First-principles data

- O4SiZr (space group Cmmm): GW (G0W0 from PBE) theoretical band gap 3.13 eV [expt.: O4SiZr (I41/amd): band gap = 7.1 eV (estimate from synchrotron-excited luminescence spectra)]
- MoSiC2 (space group P3m1): LDA theoretical band gap 0.00 eV
- TiW (space group Pm-3m), (001) in-plane biaxial strain of -0.5%: PW91 theoretical band gap 0.00 eV
- GaN (space group P-6m2): revPBE theoretical band gap 0.00 eV [expt.: GaN (P63mc): band gap = 3.39 eV (300 K)]
- S2Se4Sn3 (space group P3m1): HSE06 theoretical band gap 1.23 eV
- AgCuInSn (space group Pm), uniaxial [001] strain of -3%: LDA theoretical band gap 0.00 eV
- K2NiF4-type O4RuSr2, (001) in-plane biaxial strain of -1.5%: PBEsol theoretical band gap 0.00 eV
- 2H-Si0.5Ge0.5, -3.6% [0001] uniaxial strain, lateral dimensions fixed: PBE (remark: doubtful: the gap is so narrow that the bands may be crossed or inverted) theoretical band gap 0.09 eV [expt.: Si0.5Ge0.5 (alloy, amorphous): optical gap = 1.45 eV (film, hydrogenated a-Si,Ge:H, about 50 at.% Ge, glow discharge, Tauc plot)]
- Mn3Pt2W3 (space group P-6m2), (11-20) in-plane biaxial strain of +3%: LAK theoretical band gap 0.00 eV
- O5WZr (space group C2), C2-ordered: PBE0 theoretical band gap 3.59 eV
- AlGa3In2P6 (space group Cm): HSE06@PBE theoretical band gap 1.83 eV
- Cu3Au-type Cu3Pd, initial symmetry P4/mmm, configuration 2: r2SCAN theoretical band gap 0.00 eV [expt.: Cu3Pd (Fm-3m): band gap = 0 eV (a metal, no gap)]
- LaO7Si2Y (space group C2), at the lattice parameters of YLuSi2O7: PBE theoretical band gap 5.17 eV
- Al8Cu3Ir (space group C222), (010) in-plane biaxial strain of +3%: r2SCAN theoretical band gap 0.00 eV
- KLiSe6Ta2 (space group R3): PBEsol theoretical band gap 0.27 eV
- Sn4S2SeTe, sheet: PBEsol theoretical band gap 0.80 eV
- CoNi2Sn6 (space group I4/mmm), (001) in-plane biaxial strain of -0.8%: TPSS theoretical band gap 0.00 eV
- CaHfO6SrZr (space group F-43m): PBE theoretical band gap 3.40 eV
- ice XI (H2O): LDA theoretical band gap 5.46 eV [expt.: H2O (ice, P63/mmc): optical gap = 7.4 eV (ultraviolet absorption edge)]
- orthorhombic ZnSiN2 (space group Pna21), at 20 GPa: HSE06@PBE theoretical band gap 5.62 eV
- CoNi (space group Fd-3m): revTPSS theoretical band gap 0.00 eV
- Ag2Y (space group I4/mmm), [110], [001] shear strain component = +1.5%: PBE theoretical band gap 0.00 eV
- BiSb3SeTe5 (space group Cm): PBEsol+D3 theoretical band gap 0.00 eV
- WP2 (space group Cmc21), +3.6% shear strain between [010] and [001]: PBE theoretical band gap 0.00 eV [expt.: unstrained WP2 (Cmc21): band gap = 0 eV (a metal, no gap)]